Computed values

With spin-polarised G0W0@r²SCAN (with PBEsol+U's spin-orbit coupling added), we obtain for tetragonal FeCr₂O₄ (space group I4₁/amd) (start: r²SCAN) a band gap by G0W0 from r2SCAN with spin-orbit coupling of 1.53 eV, a splitting of the conduction edge between the spins by G0W0 from r2SCAN with spin-orbit coupling of 0.04 eV and a margin from the conduction edge up to the lowest empty d level by G0W0 from r2SCAN with spin-orbit coupling of 0.00 eV.
Calculations on tetragonal SrNi₂Si₂ (space group I4/mmm) (non-spin-polarized) with r²SCAN yield a density of 5.19 g/cm³, a cohesive energy of 4.65 eV/atom and a states at Fermi level of 0.57 per eV per atom.
With r²SCAN+rVV10, we obtain for trigonal RbK₃Pt₂C₄ (space group P3̄m1) a density of 4.46 g/cm³, an energy above competing phases of 5 meV/atom and a cohesive energy of 4.80 eV/atom.
Calculations on Lu2Re2Al (space group Cmmm) with r²SCAN yield a net moment of 0.0 μB per atom.
With HSE06, we obtain for tetragonal LiYSiO₄ (space group I4̄) an energy of formation of -3.0 eV per atom.
With r²SCAN+U, we obtain for triclinic Mn₆Ge₁₁O₂₈ (space group P1̄) (remark: the magnetic order is undecided) a largest atomic moment of 4.20 μB, a magnetisation of 0.24 T and a lead of parallel spins over the best other order of -2 meV per magnetic atom.
With a learned potential, which relaxed it where DFT didn't, we obtain for rhombohedral ScTi₃S₆ (space group R3) a volume, as a learned potential alone relaxes it of 18.21 Å³ per atom, a formation energy, as a learned potential alone relaxes it of -1.657 eV per atom and an energy above rivals, as a learned potential alone relaxes it of 68 meV per atom.
With PBE, we obtain for orthorhombic perovskite SmScO₃ (remark: 4f moments left out) a net moment of 0.0 μB per atom.
Calculations on RbK2LuBr6 (space group Pc) with HSE06 yield a computed least direct gap of 5.89 eV.
With r²SCAN+rVV10, we obtain for CsSmS2 (space group P63/mmc) an energy of formation of -2.2 eV per atom.
With r²SCAN+D4, we obtain for 2H-WSe2 (space group P63/mmc) a volume of 21 Å³ per atom. When it is measured, the volume is 20.15 Å³/atom (diffraction).
With r²SCAN+U, we obtain for orthorhombic ZnNi₂Co₂O₅ (space group Immm) a volume of 9 Å³ per atom.
Calculations on tetragonal LiGd₅Tl₂N₂ (space group P4/mmm) with r²SCAN yield a shear modulus of 55 GPa and a Young's modulus of 134 GPa.
Calculations on YRuIrB2 (space group F222) with PBE yield a density of 9.21 g/cm³, an energy above competing phases of -34 meV/atom, a cohesive energy of 6.83 eV/atom and a states at Fermi level of 0.25 per eV per atom.
With r²SCAN, we obtain for trigonal LiBaInSb₂ (space group P3m1) (non-spin-polarized) a density of 5.13 g/cm³, a cohesive energy of 3.03 eV/atom and a states at Fermi level of 0.02 per eV per atom.
With r²SCAN, we obtain for tetragonal MnSe (space group P4/nmm) a net moment of 0.0 μB per atom.
Calculations on ErB3O6 (space group R3) with PBE yield a density of 6.00 g/cm³.
With PBE, we obtain for tetragonal LiHfPd₂Sb₂ (space group I4̄2d) a net moment of 0.0 μB per atom.
Calculations on MnNi2Pt (space group P4/mmm) with PBE yield a largest atomic moment of 3.39 μB, a magnetisation of 1.12 T, a size of the spin polarisation at Fermi level of 5 % and a lead of parallel spins over the best other order of 39 meV per magnetic atom.
Calculations on trigonal Cu₂CrF₉ (space group P3̄c1) with r²SCAN+U yield an energy of formation of -2.1 eV per atom.
With PBEsol+DMFT at 600 K with a fixed double counting, we obtain for Co3NbN4 (space group P-43m) (double counting: fixed, kelvin: 600) a magnetic ions' share of the states at the poorer edge of the gap by DMFT, taken as 0 if there is no gap or a wide band sets it of 0.0 % and a mean lasting moment of the Co atoms by DMFT of 1.0 μB.
With r²SCAN+U, we obtain for monoclinic Na₃FeO₄ (space group C2/m) a density of 3.64 g/cm³ and a states at Fermi level of 0.258 per eV per atom.
Calculations on rhombohedral Lu₄V₃TcO₁₄ (space group R3̄m) with r²SCAN+U yield a volume of 11 Å³ per atom.
With r²SCAN+rVV10, we obtain for tetragonal K₂PtI₅ (space group P4/m) a volume of 41 Å³ per atom.